Simulation summary

formula  space group  system  theory  remark  result  experiment
Cu2O  Pn-3m  +6.75% shear strain between [110] and [001]  r²SCAN  -  average electron effective mass 1.01 m0  unstrained Cu2O (cuprite, Pn-3m): electron mass = 1 m_e (single crystal, 1.2 K, magneto-absorption up to 32 T with exciton level fit)
monoclinic Pb₅S₂I₆  C2/m, no. 12  -  r2SCAN+rVV10  -  unit-cell parameter a 14.44 Å; b-axis length 4.457 Å; cell parameter along the c axis 14.67 Å; density 6.616 g/cm3; average distance from each atom to its closest neighbor 3.007 Å; conventional unit cell angle β 98.06 degrees  a = 14.338, b = 4.437, c = 14.552 Å (single crystal, single-crystal X-ray diffraction, on the paper's own axes), density = 6.79 g/cm³ (X-ray density)
rhombohedral Ti₃Se₅Te  R3, no. 146  on the lattice of Hf3Se5Te  N12  -  theoretical energy band gap 0.00 eV  -
tetragonal niobium oxide arsenate (NbAsO₅)  P4/nmm, no. 129  -  PBEsol  -  volume 13.0 Å3/atom  -
cubic TiNiPtAl  F-43m, no. 216  -  SevenNet-0 (machine-learned potential)  doubtful: it relaxed to a cell whose proportions differ from the given one's by over 8%  minimum optical phonon frequency ω_min at the Γ point (imaginary modes negative) -35.32 cm⁻¹  -
Cs3RbIr2Cl2Br10  Pmm2  -  HSE12  -  largest local magnetic moment (spin contribution) 0.769 μ_B  -
hexagonal CaAuAs  P-62m, no. 189  -  r2SCAN+D3(BJ)  doubtful  D(E) averaged from about 0.2 eV below to about 0.2 eV above EF 0.090 states/eV per atom  -
rhombohedral TiZr₂CrN₄  R3m, no. 160  -  PET-OMat-S (machine-learned potential)  -  formation enthalpy -1.43 eV/atom  -
cubic NbRuCoTi  F-43m, no. 216  -  HSE06  not the ground state  theoretical energy band gap 0.00 eV  -
φ-AgIn2  I4/mcm  -  PBEsol  -  volume 21.8 Å3/atom  volume = 22.17 Å³/atom (diffraction)
monoclinic Mg₂HgZnTe₄  Cm, no. 8  -  PBEsol  -  directional harmonic mean hole mass ⟨1/mh*⟩⁻¹ 0.284 m0  -
tetragonal Al₂Ni  I4₁/amd, no. 141  -  SG4  -  volume 13.9 Å3/atom  -
cubic Rh₇Li  Fm-3m, no. 225  -  BLYP  -  D(E) averaged from about 0.2 eV below to about 0.2 eV above EF 1.319 states/eV per atom  -
ilmenite-type ZnSnO3  R-3  -2% uniaxial strain along [0001]  CHGNet 0.3.0 (machine-learned potential)  -  total energy per atom referenced to zero strain 1.397 meV atom⁻¹; tension-positive uniaxial stress -1.897 GPa  -
ullmannite-type PdSbSe  -  -  r²SCAN  -  volume 21.7 Å3/atom  volume = 21.08 Å³/atom (diffraction)
monoclinic C₂₆H₁₆S₂  P2₁/c, no. 14  -  vdW-DF2  -  theoretical smallest direct gap 2.370 eV  -
hexagonal U₂Fe₃Al  P6₃/mmc, no. 194  -  r²SCAN  doubtful  volume 15.5 Å3/atom  -
CsCdZn3As3  Pmm2  -  PBEsol  -  minimum optical phonon frequency ω_min at the Γ point (imaginary modes negative) -48.69 cm⁻¹; reflectivity at 589 nm 44.85 %; refractive index at a wavelength of 589 nm 4.646; Im(ñ) at 589 nm 1.349; refractive index at a wavelength of 193 nm 0.855; Im(ñ) at 193 nm 1.986  -
ScNiNS  P4/mmm  -  LDA  -  formation enthalpy -1.06 eV/atom  -
tetragonal Cs₂NaLaBr₂Cl₄  I4/mmm, no. 139  -  r²SCAN  -  theoretical energy band gap 5.22 eV  -
trigonal Ga₃AlPAs₃  P3m1, no. 156  -  PBEsol  -  ΘD (elastic) 360.4 K  -
rhombohedral HfTiFe₃Sb₂  R3m, no. 160  -  MACE-MPA-0 (machine-learned potential)  -  bulk modulus B 176 GPa  -
tetragonal strontium aluminum niobate (Sr₂AlNbO₆)  P4/mmm, no. 123  +2% uniaxial strain along [001]  r²SCAN  -  total energy per atom referenced to zero strain 3.195 meV atom⁻¹; tension-positive uniaxial stress 4.418 GPa  -
monoclinic Fe₃Mn₂Pt₄Au₃  P2/m, no. 10  on the lattice of Fe3Mn2Pt4Ni3  PBEsol  -  D(E) averaged from about 0.4 eV below to about 0.4 eV above EF 0.942 states/eV per atom; spin polarisation in the vicinity of the Fermi level -10.85 %; largest local magnetic moment (spin contribution) 2.948 μ_B  -